Calculations on monoclinic MgWO₄ with hybrid DFT (HSE06) yield a theoretical band gap of 4.8 eV. As measured, it has an optical gap of 4.17 eV (at an unstated temperature, by ultraviolet–visible spectroscopy, on a sample made by solid-state reaction).
Calculations on the (101̄0) AgCl surface [P6₃mc] (14.6 Å thick) with rSCAN yield a theoretical band gap of 1.8 eV. Measurements on bulk AgCl (Fm-3m) find a band gap of 3.2 eV (298 K).
With DFT-PBE, we obtain for the (101) MgHg₂ surface [I4/mmm] (10.5 Å thick) a theoretical band gap of 0.0 eV. In experiments on bulk MgHg2 (tI6 (MoSi2), I4/mmm), the band gap is 0 eV (a metal, no gap).
With HSE06+D3(BJ), we obtain for the (010) CdZn₂SSe₂ surface [Cm] (6.1 Å thick) a theoretical band gap of 2.8 eV.
With WC, we obtain for the (110) bcc Au surface (4.6 Å thick) a theoretical band gap of 0.0 eV. In experiments on bulk Au (Fm-3m), the band gap is 0 eV (a metal, no gap).
With HSE06@PBE, we obtain for ilmenite-type LiNbO₃ [R3̄] a theoretical band gap of 5.9 eV. In the lab, LiNbO3 (trigonal, R3c) shows a band gap of 4.2 eV (single crystal).
With HSE06@PBE, we obtain for CdZnS2 [P3m1] a theoretical band gap of 2.4 eV.
Calculations on YAuPb [F-43m] with DFT-PBEsol yield a theoretical band gap of 0.0 eV.
Calculations on a sheet of ZrSnS2Se2 [Pm] (3 layers) with DFT (LDA) yield a theoretical band gap of 0.0 eV.
With PBE0@PBE, we obtain for an atomically thin sheet of Janus SnSSe (layer count 5) a theoretical band gap of 1.6 eV. Experiment gives SnSSe (alloy, P-3m1) a band gap of 1.59 eV (nanostructure, diffuse reflectance).
Calculations on the (10-10) surface of 4H-SiC [P63mc] (10.7 Å film, hydrogen-capped) with revPBE+D3(BJ) yield a theoretical band gap of 2.6 eV. As measured, bulk SiC (4H, P63mc) has a band gap of 3.26 eV (300 K).
With DFT-PBEsol, we obtain for TiW [Pm3̄m] a theoretical band gap of 0.0 eV.